When the CrNbO4 (100) surface (I-4m2) (thickness t = 3.9 Å) is calculated with HSE, the calculated energy gap is 3.2 eV. Experimentally, bulk CrNbO4 (alloy, P42/mnm) has a band gap of 2.39 eV (UV-vis diffuse reflectance).

When Li2VAlO4 (Pmmn) is calculated with PET-OMat-S (machine-learned potential), the G_VRH is 55.39 GPa and the VRH-averaged elastic modulus E is 142.8 GPa.

When As substituting for Te (next to 3 Pt) in PdPtTe2 (R3m) (25% As) is calculated with rev-vdW-DF2 (remark: doubtful), the length of lattice vector c is 19.63 Å.

When an ultrathin sheet of WMoSe4 (Pmma) (layer count 2) is calculated with HSE06@PBE, the EA is 3.5 eV.

When ZrTiSi2 (Pmn21) is calculated with GGA-PBE, the V/N is 16 Å³ per atom.

We ran PBEsol+D3(BJ) on Al3InGa2As6 (P1) and found that its CBM effective mass is 0.07 m_e.

When a sheet of PbSb2Te4 (R-3m) (1 layer) is calculated with HSE, the calculated minimum vertical band gap is 1.318 eV.

We ran GGA-PBEsol on substitutional sulfur on the arsenic site (site 2 of 4) in Sr3Ge2As4 (P21/c) (1 of 16 replaced) and found that its calculated max. energy gap near E_F is 0.585 eV and its calculated HOMO-LUMO gap is 0.000 eV.

When an ultrathin sheet of InS (C2/m) (layer count 5) is calculated with PBE+D3(BJ), the average nearest-neighbor distance is 2.559 Å, the thickness excluding van der Waals radii is 19.37 Å and the mean interlayer distance is 4.102 Å.

We ran non-SCC DFTB (tight binding) on the rutile-type SiO2 (001) surface (thickness t = 8.0 Å) and found that its surface formation energy is 2.2 J/m2. Experimentally, SiO2 (amorphous) has a mean surface energy of 0.259 J/m² (296 K, surface in air, HF solution calorimetry).

We ran GGA-PBE on BaZrFe4P4 (C2/m) and found that its minimum distance between any two atoms is 2.152 Å.

When the (100) surface of HfSiTe (P4/nmm) (3.7 Å film) is calculated with WC, the WF is 4.5 eV.

When the Ga2NAs (11-20) surface (P3m1) (thickness t = 3.6 Å) is calculated with GGA-PBEsol, the EA is 3.3 eV.

When RuNiGe2 (P4/mmm) is calculated with PET-OMat-S (machine-learned potential), the elastic modulus C44 is 25.81 GPa, the isotropic Poisson ratio (VRH) is 0.406, the speed of sound (longitudinal, polycrystalline) is 4.710 km s⁻¹, the polycrystalline shear wave velocity is 1.875 km s⁻¹ and the Debye temperature from elastic constants is 265.3 K.

We ran GGA-PBEsol on a neutral vacancy on the germanium sublattice (site 2 of 4) in W5Ge4Si6 (P1) (supercell size: 30 atoms) and found that its mean outward relaxation of the nearest neighbours around the defect is -0.052 Å and its largest displacement of a host atom is 0.190 Å.

When an ultrathin sheet of CuSnO2 (P4mm) (layer count 2) is calculated with PBE+D3(BJ) (remark: doubtful), the DOS within ~0.2 eV of E_F is 0.274 states/eV per atom.

When In3AlN4 (Pmc21) is calculated with HSE06@PBE, the calculated energy gap is 1.2 eV.

When CaMgO4 (P21/c) is calculated with GGA-PBE, the calculated minimum vertical band gap is 3.629 eV.

We ran SCAN on the HfTiO4 (110) surface (I41md) (thickness t = 4.7 Å) and found that its EA is 4.0 eV.

When the (110) surface of zinc-blende SiGe (F-43m) (21.8 Å film, hydrogen-capped) is calculated with HSE06@PBE, the calculated minimum vertical band gap is 1.472 eV.

When the NbW (010) surface (Cmmm) (thickness t = 15.9 Å) is calculated with r²SCAN, the WF is 4.6 eV.

When the Li5Cl3Br2 (11-20) surface (R-3m) (thickness t = 5.4 Å) is calculated with LDA, the surface formation energy is 0.5 J/m2.

We ran r²SCAN on YSc2InAlN5 (Imm2) and found that its V/N is 12 Å³ per atom.

We ran LAK on Ge7Si (Amm2) and found that its calculated max. energy gap near E_F is 0.787 eV and its calculated HOMO-LUMO gap is 0.787 eV.

We ran GGA-PBEsol on Sb substituting for Si in Si (I41/amd) (under -0.8% of biaxial strain in the (001) plane, 1 in 32) and found that its lattice parameter a is 3.822 Å, its length of lattice vector c is 5.518 Å, its average distance from the dopant site to its 4 nearest neighbors is 2.565 Å and its volume change per atom is 1.085 %.

We ran GGA-PBE on the eta-AuSn4 (001) surface (Ccce) (thickness t = 10.0 Å) and found that its surface formation energy is 0.4 J/m2.

We ran GGA-PBEsol on substitutional iron on the cobalt site in CoNiCu2 (I-4m2) (dopant: Fe, 12.5%) and found that its DOS within ~0.4 eV of E_F is 1.066 states/eV per atom, its spin polarization near the Fermi level is -66.61 %, its net magnetic moment of the simulation cell (spin only) is 17.86 μB and its maximum local spin moment is 2.753 μB.

We ran GGA-PBEsol on a sheet of MoTeSe and found that its valence band maximum below the vacuum level is 5.1 eV.

When the MgZnO2 (11-20) surface (P3m1) (thickness t = 9.8 Å) is calculated with r²SCAN+rVV10, the calculated energy gap is 2.5 eV. As measured, MgZnO2 (alloy, P63mc) has a band gap of 4.5 eV (film).

We ran PET-MAD-S 1.6 (machine-learned potential) on the triclinic RuP4 (001) surface (thickness t = 18.8 Å) and found that its surface formation energy is 1.5 J/m2.

When a film, in (110) orientation, of AuInSn2 (about 7 Å thick, orientation given in the ordered crystal's axes, with silver in place of the outermost indium) is calculated with GGA-PBEsol, the average nearest-neighbor distance is 2.882 Å, the thickness excluding van der Waals radii is 5.144 Å and the nearest-neighbour distance from a substitution site to the rest of the slab is 2.883 Å.

We ran GGA-PBE on the (100) surface of In3P2As (I-4m2) (4.3 Å film) and found that its surface formation energy is 0.4 J/m2.